formula & space group & case & experimental value & method & remark & result \\
\hline
tetragonal As1 O8 P1 Y2 & I$\bar{4}$m2 & - & - & PBEsol & - & electron band mass 0.64 m₀ \\
Pt2Ni2GeSi3 & Pm & +1.6% biaxial strain in the (001) plane, other dimensions held & - & r²SCAN & - & N(E) within ~0.2 eV of E$_F$ 0.226 states/eV per atom \\
orthorhombic Ca2 Co1 O5 Sc1 & Ima2 & - & - & r²SCAN & - & magnetic moment 0.0 μB per atom \\
tetragonal O5 Ti1 W1 & I4mm & - & - & r²SCAN & doubtful & electron band mass 0.41 m₀ \\
tetragonal ordered Al$_{0.25}$In$_{0.5}$Ga$_{0.25}$As & P$\bar{4}$2m & ε_[001] = +1.6%, uniaxial & - & rSCAN & - & calculated bandgap 0.6 eV \\
trigonal Hf2 O6 Ti1 & P$\bar{3}$m1 & - & - & PBE & doubtful: it includes the strain energy of another functional's geometry & formation energy from the elements -3.3 eV/atom \\
cubic Ga2 Ge2 O7 & Fd$\bar{3}$m & - & - & MACE-MPA-0 (machine-learned potential) & - & volume 10 Å3/atom \\
WS2 & P63/mmc & +1.5% uniaxial strain along [1-100] & - & PBE+D3(BJ) & - & static relative permittivity 12 \\
cubic Cu4 Sc1 Y3 & Im$\bar{3}$m & -0.5% isotropic strain within the (111) plane & - & r²SCAN & - & N(E) within ~0.2 eV of E$_F$ 0.593 states/eV per atom; strain-induced change in total energy 0.438 meV/atom; average in-plane normal stress (+ tensile, − compressive) -0.714 GPa \\
YMoSe3 & P3m1 & +1.2% biaxial strain in the (0001) plane & - & LDA & - & calculated bandgap 0.0 eV \\
tetragonal Ca3 In2 & P4/mbm & - & - & r²SCAN & doubtful & N(E) within ~0.2 eV of E$_F$ 0.623 states/eV per atom \\
Hf3TiNb2N6 & P-3m1 & - & - & r²SCAN & - & N(E) within ~0.4 eV of E$_F$ 0.353 states/eV per atom \\
tungsten diselenide & - & 2D sheet & - & SCAN & - & softest optical mode frequency at q = 0 (negative if unstable) 182.0 cm-1 \\
CuSn8Sb & C222 & - & - & PBEsol & - & volumetric mass density 7.284 g/cm³; average nearest-neighbor distance 2.794 Å; unit-cell parameter a 6.483 Å; length of lattice vector b 11.67 Å; c-axis length 6.842 Å; ⟨d⟩ from the Cu site to its 8 NNs 2.764 Å \\
calcite-type sodium nitrate & - & +2.25% shear, axes [0001] and [11$\bar{2}$0] & - & GLLB-SC & - & electron band mass 4.45 m₀ \\
orthorhombic B7 In1 N8 & Amm2 & - & - & PBE+D3(BJ) & - & volume 10 Å3/atom \\
orthorhombic ordered Zr$_{0.5}$Ti$_{0.5}$Ge & Amm2 & ε_[100] = -0.75%, uniaxial & - & PET-OMat-S (machine-learned potential) & - & volume 18 Å3/atom \\
cubic O6 Pb1 Sr2 Ti1 & Fm$\bar{3}$m & - & - & r²SCAN & - & formation energy from the elements -2.7 eV/atom \\
WSnS4 & P-3m1 & - & - & rev-vdW-DF2 & - & volume 20 Å3/atom \\
cubic O1 S1 Ti1 & F$\bar{4}$3m & - & - & r²SCAN & doubtful: it includes the strain energy of another functional's geometry & formation energy from the elements -1.6 eV/atom \\
V2PAsS6 & Cm & - & - & PBE & - & magnetic moment 0.4 μB per atom \\
trigonal zinc silicon nitride & P3m1 & - & - & PBE & - & hole effective mass (harmonic mean over directions) 0.580 m₀; G$_{VRH}$ 91.43 GPa; Hill Young's modulus E$_H$ 231.8 GPa; C$_{11}$ 299.4 GPa; C$_{12}$ 113.1 GPa \\
triclinic H4 Na2 Ni1 O10 Se2 & P$\bar{1}$ & -1% isotropic strain within the (100) plane & - & MACE-MPA-0 (machine-learned potential) & - & strain-induced change in total energy 0.584 meV/atom; average in-plane normal stress (+ tensile, − compressive) -0.833 GPa \\
CoPt2Ni & Cmmm & - & - & PBE & - & magnetic moment 0.9 μB per atom \\
orthorhombic ordered Sn$_{0.5}$Ge$_{0.5}$ & I2$_1$2$_1$2$_1$ & - & - & PBEsol & - & largest Sn–ligand distance in the first coordination shell 2.786 Å \\
trigonal C1 Hf1 W1 & P3m1 & - & - & PBEsol & - & C$_{13}$ 140.9 GPa; C$_{33}$ 470.3 GPa; C$_{44}$ 103.4 GPa; Hill-averaged Poisson ratio 0.300; v$_L$ (polycrystal) 5.164 km s⁻¹; shear sound speed (polycrystalline) 2.762 km s⁻¹ \\
rhombohedral ordered Mg$_{0.5}$Zn$_{0.5}$SnO$_3$ & R3 & in the MgZnGe$_2$O$_6$ lattice & - & PBEsol & - & hole effective mass (harmonic mean over directions) 1.752 m₀ \\
orthorhombic Al1 Hf2 Li1 O6 & Pmm2 & in the LiAlTi$_2$O$_6$ lattice & - & PBEsol & doubtful & hole effective mass (harmonic mean over directions) 3.114 m₀ \\
tetragonal As1 Co1 Cr1 & P4/nmm & - & - & PET-OMat-S (machine-learned potential) & - & K$_0$ 67 GPa \\
rock-salt CsCl & Fm-3m & - & CsCl (Pm-3m): band gap = 8.3 eV & r2SCAN+D3(BJ) & - & calculated bandgap 5.6 eV \\
W3MoS7Te & - & sheet, +1.2% biaxial strain in its plane & - & HSE06@PBE & - & calculated bandgap 1.9 eV \\
cubic Cs1 H6 Mn1 Rb1 & F$\bar{4}$3m & - & - & HSE06 & doubtful: the step to a band edge, which was taken from another method's bands, may not hold here & calculated bandgap 4.4 eV \\